Computed values

According to DFT-PBEsol, Ga2Al4P3As3 (space group P3m1) has an average volume per atom of 21.5 A^3/atom.
According to DFT-r2SCAN, NbNi3 (space group Pmmn) (under biaxial strain of +0.8% in the (010) plane) has an average volume per atom of 12.2 A^3/atom. As measured, unstrained NbNi3 (Pmmn) has a volume of 12.32 Å³/atom (diffraction).
At the DFT-HSE06 level, CsZnTlCl4 (space group I4mm) shows an average volume per atom of 30.9 A^3/atom.
According to PET-OMAD-S (machine-learned potential), TiPd7 (space group I4/mmm) has an average volume per atom of 14.5 A^3/atom.
At the DFT-PBEsol level, Cu2SiS3 (space group Cmc2_1) (under biaxial strain of +2.25% in the (010) plane) shows an average volume per atom of 17.5 A^3/atom.
According to DFT-r2SCAN, Ba2CuAl (space group R3m) has an average volume per atom of 40.1 A^3/atom.
At the revTPSS level, half-Heusler ZrRuTe (uniaxial strain ε = +0.8% along [111]) shows an average volume per atom of 20.5 A^3/atom.
At the DFT-r2SCAN level, Ga4AlP4As (space group I-4m2) shows an average volume per atom of 20.8 A^3/atom.